Calculated properties

Crystal, Symmetry, Case, Theory, Remark, Formation enthalpy [eV atom⁻¹], experimental value
HfO₈TiZr₂, Cmm2, -, rSCAN, doubtful: it includes the strain energy of another functional's geometry, -3.68, -
HfSn2SSe5, Cm, -, rev-vdW-DF2, doubtful: it includes the strain energy of another functional's geometry, -0.62, -
NbWSi4, C2/m, -, DFT (PBE), -, -0.41, -
ThPt3, P63/mmc, -, MACE-MPA-0 (machine-learned potential), -, -1.08, -
FeB-type TiSi, Pnma, -, DFT (PBE), doubtful: it includes the strain energy of another functional's geometry, -0.77, formation enthalpy -143 kJ/mol (mass spectrometry)
W2Mo2S5Se3, Cm, "sheet, 1 layer", SevenNet-0+D3(BJ) (machine-learned potential), -, -0.80, -
Ti2TaCo9, P4/mmm, -, PW91, -, -0.23, -
GeLaSi, I4̄m2, -, DFT (PBE), -, -0.66, -
CoAu3, Pm-3m, -, DFT (PBE), not the ground state; doubtful: it includes the strain energy of another functional's geometry, 0.29, -
CdSbS2Br, C2/m, -, DFT (PBE), -, -0.55, -
Al₃Ga₂InN₆, P1, -, DFT (PBE), -, -0.79, -
ordered Mg₀.₆Zn₀.₄O, I4/mmm, -, r2SCAN+D3(BJ)-ATM, -, -2.44, -
BaSrTiO4, I4mm, -, DFT (PBEsol), -, -3.12, BaSrTiO4 (phase not stated): formation enthalpy -2276.1 kJ/mol
YAl3PN3, Cm, -, SCAN, doubtful: it includes the strain energy of another functional's geometry, -1.38, -
NaSbSeTe, R3m, -, DFT-LDA, doubtful: it includes the strain energy of another functional's geometry, -0.53, -
Mo₂ReS₈W, Imm2, -, PBE+D3(BJ), -, -0.84, -